Simulation summary

Within mBJ, SrSiNb$_{2}$O$_{8}$ (space group #12) is found to have a calculated smallest direct gap of 5.214 eV.

PbCl$_{4}$ (space group #15) (at a pressure of 3 GPa) was studied in DD-r²SCANH, where its calculated smallest direct gap equals 3.425 eV.

Within mBJ, ScInAl$_{2}$N$_{4}$ (space group #12) is found to have a calculated smallest direct gap of 2.841 eV.

Sr3GeO5 (space group P-43m) (at 15 GPa) was studied in GGA-PBEsol, where its calculated smallest direct gap equals 2.562 eV.

Within HSE, SnS (space group #156) is found to have a calculated smallest direct gap of 1.835 eV. Experiment gives SnS (orthorhombic layered, Pnma) a smallest direct gap of 1.33 eV (single crystal, 300 K, spectroscopic ellipsometry).

NaLi2Sb (space group Amm2) was studied in CAM-B3LYP, where its calculated smallest direct gap equals 3.364 eV.

Within GLLB-SC, Li2O (space group Pnma) (+1.6% uniaxial strain along [100], other dimensions held) is found to have a calculated smallest direct gap of 9.486 eV.

Within r²SCAN+rVV10, Zn$_{3}$S$_{2}$Se (space group #160) is found to have a calculated smallest direct gap of 2.075 eV.